[DFT-r2SCAN] rhombohedral Ni₂O₃ (nickel oxide) (R3̄c, No. 167): mass density = 6.17 g/cm³, atomization energy per atom = 4.63 eV/atom, density of states at the Fermi energy = 0.322 per eV per atom [experiment: Ni2O3 (phase not stated): density 4.83 g/cm³]
[DFT-r2SCAN] tetragonal La-Mg-Co-In compound LaMgCoIn₄ (P4/mmm, No. 123): mass density = 6.96 g/cm³, atomization energy per atom = 3.12 eV/atom, density of states at the Fermi energy = 0.47 per eV per atom
[DD-r²SCANH with spin-orbit coupling] hexagonal Cu₂Na₂SSe (P6̄m2, No. 187): computed band-gap energy = 1.33 eV
[DFT-r2SCAN] orthorhombic ZrNiGe (zirconium nickel germanide) (Pnma, No. 62): formation enthalpy = -0.82 eV/atom
[DFT-r2SCAN] tetragonal Ta₂NiC₂ (tantalum nickel carbide) (I4/mmm, No. 139): formation enthalpy = -0.59 eV/atom
[DFT-PBE] rhombohedral Tb-Mg compound TbMg₇ (R3̄m, No. 166) (remark: 4f moments left out): net magnetization = 0.00 Bohr magnetons per atom
[r²SCAN+rVV10] cubic Na₂PtBr₆ (sodium platinum bromide) (Fm3̄m, No. 225): mass density = 4.65 g/cm³, decomposition energy ΔEd (compound minus competing phases) = 87 meV atom⁻¹, atomization energy per atom = 2.84 eV/atom
[r²SCAN+rVV10] trigonal Rb₂NdScSe₄ (rubidium neodymium scandium selenide) (P3̄m1, No. 164): mass density = 4.72 g/cm³
[G0W0 with the Bethe-Salpeter equation (from r²SCAN)] rhombohedral AlF₆K₂Li (R3̄m, No. 166): computed Eg^opt (G0W0+BSE) = 11.19 eV, lowest direct exciton energy (G0W0+BSE) = 11.19 eV, computed exciton binding energy included in the optical gap = 1.55 eV
[DFT-PBE] monoclinic CsSrVO₄ (cesium strontium vanadium oxide) (P2₁/m, No. 11): formation enthalpy = -2.61 eV/atom
[DFT-PBE] monoclinic Cd₂ClP₃ (C2/c, No. 15): V/N = 23.2 Å³/atom [experiment: Cd2ClP3 (Cc): volume 22.13 Å³/atom (diffraction)]
[DFT-r2SCAN] Fe2P-type Pt2Ge (P-62m), no spin: formation enthalpy = -0.36 eV/atom
[DFT-r2SCAN] orthorhombic K-Mg-Pb compound K₂MgPb (Cmcm, No. 63): V/N = 40.0 Å³/atom
[r²SCAN+U] tetragonal F₆FeHe₂Zr (I4/mmm, No. 139): V/N = 13.6 Å³/atom
[DFT-r2SCAN] monoclinic Na₂CrMoS₄ (sodium chromium molybdenum sulfide) (P2/c, No. 13): mass density = 3.67 g/cm³, atomization energy per atom = 4.02 eV/atom
[DFT-r2SCAN] tetragonal Mn-Cu compound Mn₂Cu (I4/mmm, No. 139): mass density = 7.18 g/cm³, decomposition energy ΔEd (compound minus competing phases) = -96 meV atom⁻¹, atomization energy per atom = 3.57 eV/atom, density of states at the Fermi energy = 0.26 per eV per atom
[DFT-r2SCAN] orthorhombic ThNiP (thorium nickel phosphide) (Immm, No. 71): computed band-gap energy = 0.00 eV
[DFT-r2SCAN] orthorhombic NaIrO₃ (sodium iridium oxide) (Imma, No. 74) (remark: the magnetic order is undecided): site magnetic moment (max.) = 0.77 μ_B, net magnetization = 0.40 T, magnitude of the spin polarization at the Fermi level = 56 %, energy gain of the FM state over the most stable alternative spin configuration = 1.2 meV per magnetic atom
[DFT-r2SCAN] Lu2NiPb2 (C2/m): mass density = 11.81 g/cm³, decomposition energy ΔEd (compound minus competing phases) = 48 meV atom⁻¹, atomization energy per atom = 4.21 eV/atom, density of states at the Fermi energy = 0.57 per eV per atom
[r²SCAN+rVV10] NbI2Cl2 (Immm): mass density = 4.60 g/cm³, decomposition energy ΔEd (compound minus competing phases) = -21 meV atom⁻¹, atomization energy per atom = 3.58 eV/atom
[r²SCAN+rVV10] rhombohedral K₂Ni₃O₄ (potassium nickel oxide) (R3̄m, No. 166): V/N = 14.3 Å³/atom
[rev-vdW-DF2] H3Cl3O2 (Cm): V/N = 20.0 Å³/atom
[DFT-HSE06] tetragonal ClCsI (I4/mmm, No. 139): computed band-gap energy = 3.50 eV
[DFT-PBE] ThCr2Si2-type Co₂S₂Tl: computed band-gap energy = 0.00 eV
[DFT-HSE06] γ-CsI₃Pb: computed band-gap energy = 3.23 eV
[r²SCAN+U] tetragonal K₂U₃O₁₀ (potassium uranium oxide) (I4/mmm, No. 139): V/N = 14.9 Å³/atom
[DFT-HSE06] monoclinic YCuSe₂ (yttrium copper selenide) (C2/m, No. 12): computed minimum vertical gap between the valence and conduction bands = 2.14 eV, mass density = 5.47 g/cm³, decomposition energy ΔEd (compound minus competing phases) = -6 meV atom⁻¹ [experiment: YCuSe2 (trigonal, P-3): density 5.57 g/cm³ (X-ray)]
[r²SCAN+rVV10] LiBO2 (I-42d): mass density = 2.92 g/cm³, decomposition energy ΔEd (compound minus competing phases) = -42 meV atom⁻¹, atomization energy per atom = 6.01 eV/atom [experiment: LiBO2 (phase not stated): density 2.18 g/cm³ (298 K, monoclinic)]
[DFT-r2SCAN] tetragonal RbCoFeF₇ (rubidium cobalt iron fluoride) (P4mm, No. 99): site magnetic moment (max.) = 3.92 μ_B, net magnetization = 0.00 T, energy gain of the FM state over the most stable alternative spin configuration = -203.3 meV per magnetic atom
[DFT-r2SCAN] MgCuAgBe3 (R3m): net magnetization = 0.00 Bohr magnetons per atom
[DFT-PBE] orthorhombic K₂Ni₃Te₄ (potassium nickel telluride) (Fmmm, No. 69): computed minimum vertical gap between the valence and conduction bands = 0.25 eV
[DFT-HSE06] orthorhombic Br₃GeRb (P2₁2₁2₁, No. 19): computed minimum vertical gap between the valence and conduction bands = 3.88 eV